DFT results

Formula, Symmetry, Theory, Result, experiment
Mn5B6, Cmmm, r2SCAN+rVV10, net magnetic moment 1.02 μB per atom, -
Ti3MoB4, Amm2, r2SCAN, density 5.65 g/cm³; energy above competing phases 9 meV/atom; cohesive energy 6.43 eV/atom; states at Fermi level 0.45 per eV per atom, -
TaTe4, P4/mcc, r2SCAN, volume 30.3 Å³ per atom, TaTe4 (P4cc): volume = 28.89 Å³/atom (diffraction)
Hg2CdTe2S, Cmc21, SCAN, net magnetic moment 0.00 μB per atom, -